First-principles data

With BLYP, we obtain for BaCaTi$_{2}$O$_{6}$ [#225] a computed direct gap E$_{g}$,dir of 1.740 eV.
Calculations on IrCS$_{4}$ [#14] with DFT (r2SCAN) yield a computed band gap of 0.00 eV.
With MACE-MPA-0 (machine-learned potential), we obtain for Ba$_{2}$AlTaO$_{6}$ (barium aluminum tantalate) [#225] a Hill shear modulus of 93.41 GPa, an aggregate Young's modulus Y (VRH) of 234.6 GPa, a C$_{11}$ of 240.8 GPa, a C$_{12}$ of 119.7 GPa, a C$_{44}$ of 125.0 GPa and a Poisson's ratio (Hill) of 0.256.
With DFT (LDA), we obtain for MnGaGe [#129] (-0.5% isotropic strain within the (100) plane) a net magnetization of 0.74 Bohr magnetons per atom. When unstrained MnGaGe (P4/nmm) is measured, the saturation moment per atom is 0.5533 μB (4.2 K, saturation magnetization).
With DFT-PBE, we obtain for MgGeSn2N4 [C2] (+4.5% shear strain between [001] and [010]) (remark: doubtful) a shortest Ge–X distance (X in the first shell) of 1.901 Å and a d$_{max}$ from Ge to its first coordination shell of 2.251 Å.
With PET-MAD-S 1.6 (machine-learned potential), we obtain for Zr$_{4}$C$_{3}$Si [#194] a heat of formation of -0.98 eV/atom.
With DFT-PBEsol, we obtain for LiAgCl2 [R-3m] (-1% uniaxial strain along [0001]) an electron effective mass of 0.37 mₑ.
With DFT-PBEsol, we obtain for PtCoNi2Si4 [Pm] a heat of formation of -0.66 eV/atom.
With DFT-PBE, we obtain for L10 NiFe [P4/mmm] a net magnetization of 1.66 Bohr magnetons per atom. Experimentally, NiFe (alloy, Fm-3m) has a saturation moment per atom of 1.64 μB (magnetic induction).
Calculations on SnZn$_{2}$O$_{3}$ [#5] with DFT-PBE yield a V/N of 14.6 Å³ per atom.
With PET-OMAD-S (machine-learned potential), we obtain for AuAg2In2 [Aea2] a minimum optical phonon frequency ω$_{min}$ at the Γ point (imaginary modes negative) of -31.95 1/cm.
With DFT-PBE, we obtain for Pb$_{2}$AlTaO$_{6}$ [#123] a V/N of 12.6 Å³ per atom.